Calculated properties

formula, space group, case, functional, remark, result, measured
Y2InGaO6, "P-6m2, #187", -1% biaxial strain parallel to (0001), PBEsol, -, harmonic mean of the directional hole effective masses 1.201 m₀; strain energy 2.045 meV/atom; average in-plane stress (tensile positive) -2.374 GPa, -
hafnium titanate, "I-4m2, #119", +1% axial strain in the [001] direction, PBE, -, mean atomic volume 13 Å^3/atom, -
CsLiTaNbO6, "R3m, #160", -, PBE, doubtful: it includes the strain energy of another functional's geometry, E_form -2.4 eV atom⁻¹, -
B2Te5, "I4/m, #87", -, PBE, -, mean atomic volume 28 Å^3/atom, -
FeCoAgPb, "F-43m, #216", at 6 GPa, PBE, doubtful, "near-Fermi-level density of states (DOS, window half-width ≈ 0.2 eV) 0.515 states/eV per atom; spin polarization ratio near the Fermi energy -23.29 %", -
rhombohedral Al4C3, R-3m, +4.5% biaxial strain in the (0001) plane, revPBE, -, frequency of the lowest Γ-point optical mode (negative values denote imaginary frequencies) 167.1 1/cm, -
MnFePdNi5, P4/mmm, -2.25% biaxial strain in the (001) plane, PBEsol, -, out-of-plane strain normal to (001) 2.556 %, -
cubic perovskite lead titanate, -, at 12 GPa, RPBE, -, computed VBM–CBM gap 1.6 eV, -
wurtzite boron phosphide, -, at 7.5 GPa, PET-MAD-S 1.6 (machine-learned potential), -, mean atomic volume 11 Å^3/atom, BP (F-43m) at ambient pressure: volume 11.77 Å³/atom (diffraction)
SrBaZr2O6, "P4/mmm, #123", +4.5% [001]/[100] shear strain, PBEsol, doubtful, harmonic mean of the directional hole effective masses 1.232 m₀, -
platinum monogermanide, "F-43m, #216", -, PBEsol, doubtful, mean atomic volume 21 Å^3/atom, PtGe (Pnma): volume 16.08 Å³/atom (diffraction)
α-magnesium hydride, "P42/mnm, #136", -, r2SCAN, -, ε_s 9, -
Zn2ZrTiO6, "C2/m, #12", -, PBE, -, electron band mass 1.24 m₀, -
B2 MgSc, -, +2% axial strain in the [110] direction, PET-MAD-S 1.6 (machine-learned potential), -, frequency of the lowest Γ-point optical mode (negative values denote imaginary frequencies) 264.8 1/cm, -
Na2LiS3, Amm2, "+2% biaxial strain in the (001) plane, other dimensions held", r2SCAN, -, electron band mass 0.37 m₀, -
NiFe, "P2/m, #10", -, PBEsol, -, E_form 0.0 eV atom⁻¹, -
ZrTiGe2Si2, "C2, #5", +1% biaxial strain parallel to (001), r2SCAN, -, cell parameter a 5.104 angstrom; unit cell dimension b 8.752 angstrom; c lattice constant 5.100 angstrom; crystal density 5.726 g/cm³; average nearest-neighbor distance 2.640 angstrom; minimum first-shell distance around Si 2.625 angstrom, -
W2Mo2BP, "P21, #4", +1% axial strain in the [100] direction, PET-MAD-S 1.6 (machine-learned potential), -, "strain energy 1.619 meV/atom; σ (uniaxial, tension positive) 3.615 GPa", -
4H-Si, P63/mmc, -, PBE, -, mean atomic volume 20 Å^3/atom, Si (Fd-3m): volume 20.02 Å³/atom (diffraction)
Pb3ZrTi2O9, "P4/mmm, #123", -, PBEsol, -, mean atomic volume 13 Å^3/atom, -
GeSi3, "Cmcm, #63", +1.5% axial strain in the [001] direction, r2SCAN, -, computed minimum direct energy gap 0.724 eV, -
hexagonal cadmium telluride, -, -, HSEsol, -, computed minimum direct energy gap 1.296 eV, "CdTe (P63mc): band gap 1.47 eV (film, UV-Vis absorption)"
Hg, P6/mmm, -, r2SCAN, -, cell parameter a 5.446 angstrom; c lattice constant 3.203 angstrom; crystal density 12.14 g/cm³; average nearest-neighbor distance 3.164 angstrom; minimum first-shell distance around Hg 3.145 angstrom; longest Hg bond length in the first coordination shell 3.529 angstrom, "Hg (solid, R-3m): density 14.19 g/cm³ (solid, below melting point)"
Zn4SSe2Te, "P3m1, #156", +1.6% biaxial strain parallel to (0001), PBEsol+D3(BJ), -, electron band mass 0.12 m₀, -